Calculated properties

formula	symmetry	case	theory	remark	result	measured
(110)-oriented rutile tungsten dioxide surface	P42/mnm	7.0 Å film	r2SCAN	-	average DOS within approximately ±0.2 eV of the Fermi level 0.383 states/eV per atom	-
Fe2Se3O9	P63/m	H_i×, 28-atom cell, from the pure elements	PBEsol	not the ground state; doubtful: the run may have ended in a false, metastable or unconverged electronic or spin state	formation energy 0.4 eV	-
AlSb	F-43m	(110) surface, 8.7 Å film	PBEsol	-	E_surf 0.6 J/m²	-
BN	Fmm2	-	HSE06@PBE	-	calculated lowest direct bandgap 5.911 eV	BN (hexagonal (layered), P63/mmc): smallest direct gap 6.42 eV (film, 300 K, photocurrent excitation spectroscopy)
zinc tungstate (ZnWO4)	C2/c	freestanding sheet, 1 layer	r2SCAN+rVV10	-	E_vac − E_VBM 7.9 eV	-
NiFeF4	Cmmm	-	PBEsol	-	average DOS within approximately ±0.2 eV of the Fermi level 0.627 states/eV per atom; spin polarization around the Fermi energy -100 %; maximum local spin moment 3.703 μ_B; isotropic shear modulus μ (Hill approximation) 32.93 GPa; VRH Young's modulus 90.16 GPa	-
Y3Si2F	P-4m2	-	PBEsol	-	a-axis length 3.905 Å; c-axis lattice parameter 8.938 Å	-
Sb2Te2Se	-	freestanding sheet	PBEsol	-	mean nearest-neighbour distance 2.815 Å; out-of-plane distance between the outermost atoms 6.613 Å; a-axis length 4.161 Å; lattice constant b 9.646 Å; average distance from Se to its 3 nearest neighbors 2.852 Å; average distance from Te to its 3 nearest neighbors 2.970 Å	-